{"formula": "tetragonal MgHg2CdS4 (magnesium mercury cadmium sulfide)", "sg": "I-42m, #121", "xc": "DFT-r2SCAN", "magnetization M [μB/atom]": 0.00}
{"formula": "monoclinic Cu2ZnSiSe2S2", "sg": "C2, #5", "xc": "strained cells' levels (r2SCAN, without spin-orbit coupling)", "deformation potential Ξ of the conduction band [eV]": 6.6}
{"formula": "cubic GdRhTe (gadolinium rhodium telluride)", "sg": "F-43m, #216", "xc": "Boltzmann equation in r2SCAN", "off-diagonal fraction κOD/κL at 300 K (BTE, r2SCAN) [%]": 1.68, "mean fractional phonon linewidth ⟨Γ/ω⟩ at T = 300 K from r²SCAN [%]": 1.0}
{"formula": "Sc2Zr", "sg": "C2/m", "xc": "DFT-r2SCAN", "remark": "the magnetic order is undecided", "largest atomic magnetic moment [Bohr magnetons]": 0.23, "volume magnetization μ0M [T]": 0.10, "abs(P(EF)) [%]": 29, "energy of the lowest non-ferromagnetic order relative to the ferromagnetic state [meV per magnetic atom]": 2}
{"formula": "cubic intermetallic Ho4RhTl", "sg": "F-43m, #216", "xc": "DFT-r2SCAN", "E_form [eV atom⁻¹]": -0.59}
{"formula": "MgHg4Te5", "sg": "I-4", "xc": "evGW0", "calculated Eg [eV]": 0.67}
{"formula": "wurtzite CdTe", "sg": "P63mc", "xc": "derived from AMSET without the carriers' screening of phonons (r2SCAN's bands fitted to HSE06's, with spin-orbit coupling), and from the phonons' Boltzmann equation (r2SCAN+rVV10)", "ZT_max (n-type, T = 600 K, κph scaled from 300 K)": 0.161}
{"formula": "Bi2SeS2", "sg": "Pnma", "case": "(100) surface", "xc": "r2SCAN+rVV10", "surface energy [J m-2]": 0.29}
{"formula": "Zr4AgIn3", "sg": "I4/mmm", "case": "(114) surface", "xc": "DFT-r2SCAN", "surface energy [J m-2]": 1.38}
{"formula": "orthorhombic NbNiP2 (niobium nickel phosphide)", "sg": "Pnma, #62", "xc": "DFT-r2SCAN", "average volume per atom [Å^3/atom]": 13.7, "lab value": "volume = 13.78 Å³/atom (diffraction)"}
{"formula": "HfFe6Ge6-type GdMn6Ge6", "xc": "DFT-r2SCAN", "average volume per atom [Å^3/atom]": 14.6}
{"formula": "orthorhombic Hf4GaN2 (hafnium gallium nitride)", "sg": "Cmcm, #63", "xc": "DFT-r2SCAN", "phonon-limited resistivity at 300 K along the most conductive direction (r2SCAN) [μΩ-cm]": 19.89}
{"formula": "Y2Ni2Ga", "sg": "Immm", "case": "(011) surface, no spin", "xc": "DFT-r2SCAN", "electron work function [eV]": 2.90}
{"formula": "SrAu4Zn6", "sg": "P-6m2", "case": "(11-22) surface", "xc": "DFT-r2SCAN", "surface energy [J m-2]": 0.92}
{"formula": "orthorhombic BiTiNbO6 (bismuth titanium niobium oxide)", "sg": "Pna2_1, #33", "xc": "DFT-HSE06", "calculated Eg [eV]": 3.74}
{"formula": "orthorhombic LiGaS2 (lithium gallium sulfide)", "sg": "Pna2_1, #33", "case": "temperature: 300, mass of: Li, mass: 63.5", "xc": "Boltzmann equation in r2SCAN, with Li's mass set to 63.5", "wave-like tunneling fraction of the lattice thermal conductivity at 300 K from the Boltzmann transport equation in r2SCAN with the mass of one element altered [%]": 2.39, "4-phonon to total scattering rate ratio τ_4ph⁻¹/τ_tot⁻¹ for heat-carrying modes with one element's mass rescaled (phonon BTE, r2SCAN, 300 K) [%]": 9.9, "mean free path above which phonons carry half of the heat at 300 K (Boltzmann transport equation, r²SCAN, altered mass for one element) [nm]": 122.0, "lattice thermal conductivity along the a axis at 300 K from the Boltzmann transport equation in r2SCAN with the atomic mass of one element changed [W/(m K)]": 6.22, "b-direction κph at 300 K from the Peierls–Boltzmann equation at the r²SCAN level, with one element assigned a different atomic mass [W/(m K)]": 6.01, "phonon thermal conductivity in the c direction at 300 K from the BTE with r2SCAN force constants and one element assigned a different mass [W/(m K)]": 6.86}